First-principles data

Task: estimate the PET-OMat-S (machine-learned potential) result for HfZrTa2Si2 (I4mm).
Answer: volume per atom 18.1 Å³/atom

Q: What does MS0 give for MgHfRhGa (F-43m)?
A: The volume per atom is 16.5 Å³/atom.

Q: What does r²SCAN give for La2Y6Ag3Au (I4mm)?
A: The volume per atom is 27.7 Å³/atom.

Q: What does PET-OMat-S (machine-learned potential) give for Ag4Al3 (C2/m)?
A: The volume per atom is 16.9 Å³/atom.

Task: estimate the PBEsol result for CaBiS2Br (C2/m).
Answer: volume per atom 26.5 Å³/atom

Q: What does r²SCAN give for PtPd2Al (I4/mcm)?
A: The volume per atom is 14.6 Å³/atom.

Q: What does PBEsol give for CsTiO6I (P312)?
A: The volume per atom is 17.3 Å³/atom.

Q: What does SevenNet-0 (machine-learned potential) give for Mn2PtNi9 (P-3m1)?
A: The volume per atom is 11.5 Å³/atom.

Task: estimate the r²SCAN result for body-centered cubic Ta.
Answer: volume per atom 18.1 Å³/atom
Measurements on it find a volume of 18.06 Å³/atom (diffraction).

Q: What does PBEsol give for AlGa3N2PSb (Imm2)?
A: The volume per atom is 16.8 Å³/atom.

Task: estimate the r2SCAN-L result for Lu2Si2O7 (C2/m).
Answer: volume per atom 12.6 Å³/atom
Measurements on Lu2Si2O7 (C2/m) find a volume of 12.51 Å³/atom (293 K, diffraction).

Task: estimate the HSE06 result for AgCuS (Pnma) (remark: doubtful).
Answer: volume per atom 19.2 Å³/atom
When AgCuS (Pmc21) is measured, the volume is 17.58 Å³/atom (13 K, diffraction).

Task: estimate the MACE-MPA-0 (machine-learned potential) result for Pb2SnSTeSe (Cmcm).
Answer: volume per atom 30.5 Å³/atom

Q: What does SevenNet-0+D3(BJ) (machine-learned potential) give for LuPO4 (I4_1/a)?
A: The volume per atom is 10.3 Å³/atom.
Experiment gives LuPO4 (I41/amd) a volume of 11.45 Å³/atom (diffraction).

Q: What does r²SCAN give for Al4TeS3 (Pm-3m)?
A: The volume per atom is 19.4 Å³/atom.

Task: estimate the PBEsol result for TaAu4 (I4/m).
Answer: volume per atom 16.9 Å³/atom

Q: What does r²SCAN give for Cu8GaSiGe (Imm2)?
A: The volume per atom is 12.6 Å³/atom.

Task: estimate the MS-PBEl result for K4Pt2Te3Se (Cm).
Answer: volume per atom 32.8 Å³/atom

Q: What does PBEsol give for Y3PSb2 (I4/mmm)?
A: The volume per atom is 26.4 Å³/atom.

Task: estimate the PBEsol result for NaBaNb2O6 (P4/mmm).
Answer: volume per atom 12.9 Å³/atom

Q: What does r²SCAN give for TlGeI3 (Pnma)?
A: The volume per atom is 37.6 Å³/atom.

Q: What does r²SCAN give for Nb5Pd2 (I4/mmm)?
A: The volume per atom is 17.1 Å³/atom.

Task: estimate the MACE-MPA-0 (machine-learned potential) result for In3Au2SbP4 (Cm).
Answer: volume per atom 21.1 Å³/atom

Q: What does PBEsol give for ZrNb3Ru (R3m)?
A: The volume per atom is 17.1 Å³/atom.

Q: What does r²SCAN give for NiPtCu6 (P4/mmm)?
A: The volume per atom is 11.9 Å³/atom.

Task: estimate the r²SCAN result for Zr3CP (Cmcm).
Answer: volume per atom 16.7 Å³/atom

Task: estimate the r²SCAN result for Ti3VRh4 (I4/mmm).
Answer: volume per atom 14.6 Å³/atom

Task: estimate the PBEsol result for TiRh2Au6 (Immm).
Answer: volume per atom 15.9 Å³/atom

Task: estimate the rVV10 result for SnGeTe3 (P-31m).
Answer: volume per atom 33.0 Å³/atom

Task: estimate the r2SCAN+D3(BJ)-ATM result for SrMgAgAl2 (Imm2).
Answer: volume per atom 23.0 Å³/atom

Q: What does PET-MAD-S 1.6 (machine-learned potential) give for Hf5TiSi4 (P4/m)?
A: The volume per atom is 17.5 Å³/atom.

Q: What does PET-MAD-S 1.6 (machine-learned potential) give for Mg2Y3 (P4/mmm)?
A: The volume per atom is 29.0 Å³/atom.